DFT results

At the GGA-PBEsol level, KAlBiH (P3m1, No. 156) shows a volume per atom of 26 Å3/atom.
According to SevenNet-0 (machine-learned potential), LiAg3Ge2O6 (P21, No. 4) has a Debye temperature (elastic) of 250.3 K.
At the r²SCAN level, Ba3W2O9 (R-3m) shows a ⟨ε∞⟩ of 4.491, a polarization-averaged long-wavelength refractive index of 2.119 and a birefringence (ne − no) of -0.133.
At the GAM level, alpha-cristobalite AlPO4 shows a ⟨ε∞⟩ of 2.171 and a polarization-averaged long-wavelength refractive index of 1.474. When AlPO4 (P3221) is measured, the electronic permittivity is 2.32 (in the basal plane, optical value quoted from Weber's handbook). When AlPO4 (berlinite, hexagonal, P3121) is measured, the refractive index is 1.529 (at 589 nm).
According to HSE12s+SOC, Cs2Al2P2S (C2/m) (+1% biaxial strain in the (001) plane) has a calculated band gap of 2.6 eV.
At the r²SCAN+D3(BJ) level, Sn2S3Te (P-3m1, No. 164) shows a formation enthalpy of -0.5 eV atom⁻¹.
At the SOGGA level, Zn6Te5O (Pm) shows a volume per atom of 25 Å3/atom.
According to GGA-PBEsol, Na2ClI (I-42d, No. 122) has a volume per atom of 36 Å3/atom.